DFT results

Compound & Space group & Functional & Result & observed \\
\hline
cubic ordered Ge$_{0.125}$Si$_{0.875}$ & P$\bar{4}$3m, no. 215 & r2SCAN meta-GGA & electron mass in the lightest direction 0.39 mₑ; electron mass in the heaviest direction 0.39 mₑ; electrons' distance to the next band at their edge 0.40 eV; electrons' least distance to the next band, among the states near their edge 0.30 eV; distance from the electrons' edge to the other spin's 0.00 eV; hole mass in the lightest direction 0.31 mₑ & - \\
orthorhombic Co$_5$Al$_6$ & Immm, no. 71 & GGA-PBEsol & shear modulus 107 GPa; Young's modulus 265 GPa & - \\
MgZn3Te4 & I-42m & HSE06 hybrid DFT & theoretical band gap 2.4 eV & MgZn3Te4 (alloy, F-43m): band gap = 2.4 eV (UV-vis-NIR transmittance) \\
Cu4O3 & I41/amd & GGA-PBEsol & formation energy -0.5 eV/atom & - \\